Calculated properties

crystal & space group & case & functional & volume [Å³/atom] & observed \\
\hline
PtCdIn & R-3m & - & r²SCAN & 22 & - \\
Na2(BF4)(BH4) & P1 & - & r²SCAN & 10 & - \\
KRuAs & P4/nmm & - & r2SCAN+rVV10 & 23 & - \\
Hf$_2$Pd$_3$AgIn$_2$ & P$\bar{4}$m2, tetragonal & - & r²SCAN & 18 & - \\
NaWO$_3$ & Pm$\bar{3}$m, cubic & - & r2SCAN+rVV10 & 12 & volume 11.50 Å³/atom (diffraction) \\
Mg$_4$ScPS$_4$ & P4/nmm, tetragonal & - & HSE06 & 18 & - \\
LuAlB$_4$ & Pbam, orthorhombic & - & r²SCAN & 10 & volume 9.80 Å³/atom (diffraction) \\
CrP$_3$ & Pnma, orthorhombic & spin-unpolarized & r²SCAN & 14 & - \\